Calculated properties

SevenNet-0 (machine-learned potential) predicts that Hf2Nb2CrN5 [R3m] has an elastic constant C44 of 52.36 GPa, a Poisson's ratio (Hill average) of 0.409, a longitudinal speed of sound in a polycrystal of 5.562 km/s, a transverse speed of sound in a polycrystal of 2.178 km/s and an elastic Debye temperature of 331.1 K.
PET-OMAD-S (machine-learned potential) predicts that trigonal Ta₂NbSi₃C₆ [P3m1, no. 156] has an elastic constant C44 of 50.41 GPa.
GGA-PBEsol gives NiO [R-3m] (remark: doubtful) an elastic constant C44 of 100.7 GPa, a Poisson's ratio (Hill average) of 0.358, a longitudinal speed of sound in a polycrystal of 6.885 km/s, a transverse speed of sound in a polycrystal of 3.237 km/s and an elastic Debye temperature of 526.7 K. Experimentally, NiO (R-3m) has a Poisson's ratio of 0.28 (single crystal, 298 K, Voigt-Reuss-Hill average of measured pseudocubic elastic constants), a longitudinal speed of sound of 6.58 km/s (trigonal, single crystal, 296 K, Hill average from single-crystal constants, ultrasonic pulse), a transverse speed of sound of 3.651 km/s (trigonal, single crystal, 296 K, Hill average from single-crystal constants, ultrasonic pulse) and a Debye temperature of 571.8 K (trigonal, single crystal, 300 K, from elastic constants, ultrasonic pulse).
PET-OMat-S (machine-learned potential) gives In4SbAs2P [P-42m] an elastic constant C44 of 32.52 GPa, a Poisson's ratio (Hill average) of 0.276, a Vickers hardness (empirical estimate) of 3.672 GPa, a longitudinal speed of sound in a polycrystal of 3.892 km/s, a transverse speed of sound in a polycrystal of 2.166 km/s and an elastic Debye temperature of 229.8 K.
MACE-MPA-0+D3(BJ) (machine-learned potential) gives SnGeO3 [R32] an elastic constant C44 of 31.66 GPa.
MACE-MPA-0 (machine-learned potential) predicts that 2H delafossite copper aluminum oxide has an elastic constant C44 of 37.19 GPa, a Poisson's ratio (Hill average) of 0.308, a longitudinal speed of sound in a polycrystal of 7.354 km/s, a transverse speed of sound in a polycrystal of 3.872 km/s and an elastic Debye temperature of 592.2 K.
GGA-PBE gives rhombohedral GaInAsBi [R3m, no. 160] (remark: doubtful) an elastic constant C44 of 19.14 GPa, a Poisson's ratio (Hill average) of 0.286, a longitudinal speed of sound in a polycrystal of 3.354 km/s, a transverse speed of sound in a polycrystal of 1.836 km/s and an elastic Debye temperature of 193.4 K.
PET-OMat-S (machine-learned potential) gives trigonal Au₄InAgSn₆ [P3m1, no. 156] an elastic constant C44 of 14.24 GPa, a Poisson's ratio (Hill average) of 0.417, a longitudinal speed of sound in a polycrystal of 2.740 km/s, a transverse speed of sound in a polycrystal of 1.035 km/s and an elastic Debye temperature of 119.8 K.
DFT-LDA predicts that hexagonal boron arsenide [P6₃/mmc, no. 194] (remark: doubtful) has an elastic constant C44 of 7.08 GPa and a Poisson's ratio (Hill average) of 0.233. Experiment gives BAs (cubic, F-43m) a Poisson's ratio of 0.22.
PET-OMat-S (machine-learned potential) gives Zr2RuN3 [P-3m1] an elastic constant C44 of 157.3 GPa, a Poisson's ratio (Hill average) of 0.278, a longitudinal speed of sound in a polycrystal of 7.431 km/s, a transverse speed of sound in a polycrystal of 4.123 km/s and an elastic Debye temperature of 611.3 K.
PET-MAD-S 1.6 (machine-learned potential) predicts that LiZnAlF6 [P312] has an elastic constant C44 of 53.76 GPa, a Poisson's ratio (Hill average) of 0.283, a longitudinal speed of sound in a polycrystal of 6.451 km/s, a transverse speed of sound in a polycrystal of 3.548 km/s and an elastic Debye temperature of 548.0 K.
GGA-PBE gives tetragonal niobium arsenide [I4₁md, no. 109] an elastic constant C44 of 64.86 GPa.